Simulation summary

GeNiSe2 (P4mm) (at the lattice parameters of PbGeSe2) was studied in PBE, where its magnetic moment per atom equals 0.3 μB/atom.

Within PBEsol, the Ru-Pd-Zn-Pb compound RuPdZnPb (P4mm) (-0.8% equibiaxial strain in (001)) is found to have an a-axis lattice constant of 3.200 Å, a lattice constant c of 6.224 Å, a crystallographic density Dx of 12.51 g cm⁻³, a nearest-neighbor distance averaged over all atoms of 2.693 Å, a d_min(Pd–first shell) of 2.676 Å and a longest Pd bond length in the first coordination shell of 3.390 Å.

Li8ZrO6 (R-3) was studied in PBE, where its calculated direct gap Eg,dir equals 5.255 eV.

PtCuAl (Imm2) was studied in PBEsol (remark: doubtful: it includes the strain energy of another functional's geometry), where its ΔHf equals -0.6 eV per atom.

the cobalt zinc oxide CoZnO2 (P3m1) (spins antiparallel between neighbouring (10-10) planes) was studied in PBE (remark: doubtful: it includes the strain energy of another functional's geometry), where its relative energy (reference: run with ferromagnetic initial moments) equals -83.97 meV per Co atom.

Within PBEsol, ScAlO3 (I4/mcm) is found to have a me* of 1.19 mₑ.

ordered Mg0.25Zn0.75O (Amm2) (-1% [010] uniaxial strain) was studied in WC, where its E(ε) − E(0) equals 0.276 meV atom⁻¹ and its tension-positive uniaxial stress equals -0.827 GPa.

the Ag-Au-Al compound Ag2AuAl (P3m1) (external pressure of 2.5 GPa) was studied in rev-vdW-DF2, where its electronic DOS in a window of about ±0.2 eV centered on the Fermi energy equals 0.193 states/eV per atom.

Within HSE06, β-GaSe (P63/mmc) (remark: doubtful: it includes the strain energy of another functional's geometry) is found to have an energy relative to the P-6m2 phase of 1.56 meV atom⁻¹.

the lead zirconium titanium oxide Pb3Zr2TiO9 (Amm2) (-1% equibiaxial strain in (001)) was studied in PBE, where its a-axis lattice constant equals 4.052 Å, its lattice parameter b equals 5.761 Å, its lattice constant c equals 18.09 Å, its crystallographic density Dx equals 7.833 g cm⁻³, its nearest-neighbor distance averaged over all atoms equals 2.059 Å and its d_min(Zr–first shell) equals 1.991 Å.

Within PBEsol, HgZnS2 (P3m1) (-2.4% biaxial strain in the (0001) plane) is found to have an E(ε) − E(0) of 8.933 meV atom⁻¹ and a mean biaxial stress (tension positive) of -2.631 GPa.

GeLi2O3 (Cmc21) (-2.4% equibiaxial strain in (001)) was studied in PBEsol, where its average volume per atom equals 10 A^3/atom. Measurements on unstrained GeLi2O3 (Cmc21) find a volume of 10.66 Å³/atom (diffraction).